r2SCAN+D4 predicts that CuPS3 (P42/mnm) (at 6 GPa) has a volume per atom of 17.7 Å3/atom.
DFT-LDA predicts that MoPd (Pmma) has a volume per atom of 14.4 Å3/atom.
DFT (r2SCAN) gives BaEuIr₂Ge₆ (Amm2) a volume per atom of 20.5 Å3/atom.
HISS predicts that MoPt (Pmma) has a volume per atom of 14.8 Å3/atom.
vdW-DF-cx predicts that ZrMo (P4/nmm) has a volume per atom of 18.4 Å3/atom.
optB88-vdW+U gives Cu2InAlOSe3 (P1) a volume per atom of 20.5 Å3/atom.
r2SCAN-L predicts that NiGe (Pm-3m) has a volume per atom of 13.0 Å3/atom. Experiment gives NiGe (Pnma) a volume of 13.40 Å³/atom (diffraction).
SCAN+rVV10 gives MgPdO₃ (P6₃22) a volume per atom of 10.9 Å3/atom.
optPBE-vdW gives Na2ZnGeS3Te (Cm) a volume per atom of 24.8 Å3/atom.
DFT (r2SCAN) gives Ru2CuAl3 (Cmmm) (at 7.5 GPa) a volume per atom of 12.6 Å3/atom.
DFT (PBEsol) gives CdInSbSe (R3m) a volume per atom of 31.4 Å3/atom.
DFT (r2SCAN) predicts that Ca₂AgSi (Fm3̄m) has a volume per atom of 23.8 Å3/atom.
CHGNet 0.3.0+D3(BJ) (machine-learned potential) predicts that Ga4Te3Se3 (P1) has a volume per atom of 26.3 Å3/atom.
N12 gives InTe (Fm-3m) a volume per atom of 29.6 Å3/atom. When it is measured, the volume is 29.22 Å³/atom (diffraction).
hybrid DFT (HSE06) predicts that HfV₂O₄ (I4₁/amd) has a volume per atom of 10.4 Å3/atom.
DFT (PBEsol) predicts that CsPbO₆I (P312) has a volume per atom of 19.3 Å3/atom.